{"formula": "tetragonal CoAuSn", "sg": "I4/mmm, no. 139", "xc": "r²SCAN", "theoretical electronic band gap [eV]": 0.00}
{"formula": "tetragonal In₂GaF₅", "sg": "I4mm, no. 107", "case": "uniaxial strain ε = +2% along [110]", "xc": "r²SCAN", "theoretical electronic band gap [eV]": 2.81}
{"formula": "KTiF2Cl2", "sg": "P4/mmm", "xc": "PBEsol+DMFT", "theoretical electronic band gap [eV]": 1.66}
{"formula": "trigonal ordered Ti₀.₅Zr₀.₅Se₂", "sg": "P-3m1, no. 164", "xc": "r2SCAN+D3(BJ)", "remark": "doubtful: the gap is so narrow that the bands may be crossed or inverted", "theoretical electronic band gap [eV]": 0.11}
{"formula": "rhombohedral NaPCO", "sg": "R-3, no. 148", "xc": "HSE06", "theoretical electronic band gap [eV]": 4.04}
{"formula": "cubic barium zirconate", "sg": "Pm-3m, no. 221", "xc": "evGW0@r2SCAN", "theoretical electronic band gap [eV]": 5.08, "measured": "band gap 4.8 eV (cubic perovskite, powder, UV-visible spectroscopy)"}
{"formula": "hexagonal TiRh₂", "sg": "P6₃/mmc, no. 194", "xc": "r2SCAN+rVV10", "theoretical electronic band gap [eV]": 0.00}
{"formula": "monoclinic CuBi₂F₈", "sg": "C2/m, no. 12", "xc": "B1WC", "theoretical electronic band gap [eV]": 2.97}